Computed values

the tungsten manganese phosphide WMn2P12 in C2/c was studied in HSE06 hybrid DFT, where its calculated least direct gap equals 0.98 eV and its calculated band gap with spin-orbit coupling equals 0.52 eV.

Ba2TiGeO6 in Fm-3m was studied in r2SCAN with independent particles and G0W0's gap, at long wavelengths, where its long-wave birefringence by independent particles equals 0.000 and its long-wave refractive index by independent particles equals 2.15.

Ba3Sn6As4S15 in R3m was studied in r2SCAN+rVV10 (remark: without LO-TO splitting), where its highest zone-center phonon equals 365 cm-1.

bismuth orthoniobate in I4_1/a was studied in HSE06 hybrid DFT, where its calculated least direct gap equals 4.34 eV and its density equals 7.58 g/cm³. In experiments on BiNbO4 (P-1), the band gap is 3.36 eV (powder, diffuse reflectance). In experiments on BiNbO4 (phase not stated), the density is 7.297 g/cm³ (from XRD lattice parameters).